Computed values

| compound | space group | method | result | measured |
|---|---|---|---|---|
| HgAs | Pbca | r²SCAN | formation enthalpy 0.04 eV/atom | - |
| In3Ni | P42/mnm | r²SCAN | magnetic moment 0.00 μB/atom | - |
| PbBiO2I | P4/mmm | r2SCAN+rVV10 | mass density 8.65 g/cc; energy of cohesion 3.81 eV/atom | - |
| AlCoIrSiU | P4/nmm | r²SCAN | largest site-resolved magnetic moment 2.08 μB; μ0M 0.00 T; unsigned degree of spin polarisation at EF 0.0 %; energy of the lowest non-ferromagnetic order relative to the ferromagnetic state -38.1 meV per magnetic atom | - |
| GaPt2SbZr2 | Pmn21 | HSE | calculated Eg^dir 1.32 eV | - |
| Cl12Fe2Mn3 | R-3 | r2SCAN+rVV10 | calculated energy gap 0.79 eV | - |
| low-barium disilicate | - | HSE | V/N 15.3 Å³/atom | volume = 15.05 Å³/atom (diffraction) |
| CsGdS2 | R-3m | r²SCAN | magnetic moment 0.00 μB/atom | - |
| Rb2LiYF6 | Fm-3m | r²SCAN | shear elastic modulus 19.8 GPa; Young's modulus E 52 GPa | - |
| RbTiF4 | Cmcm | r2SCAN+U | magnetic moment 0.00 μB/atom | - |
| NbS4 | C2/m | DD-r2SCANH with spin-orbit coupling | calculated energy gap 2.07 eV | - |
| Na2NiO2 | Cmc21 | HSE | calculated Eg^dir 4.05 eV | - |
| Cs2CdPdCl6 | Fm-3m | r²SCAN | mass density 4.20 g/cc; energy of cohesion 2.98 eV/atom | - |
| MgNi2O6Te | R3 | r2SCAN+U | decomposition energy (negative if stable) 13 meV atom⁻¹ | - |
| CrF6KMn | F-43m | GGA-PBE | calculated energy gap 1.64 eV | - |
| EuKMn2O6 | P4/mmm | r²SCAN | magnetic moment 0.00 μB/atom | - |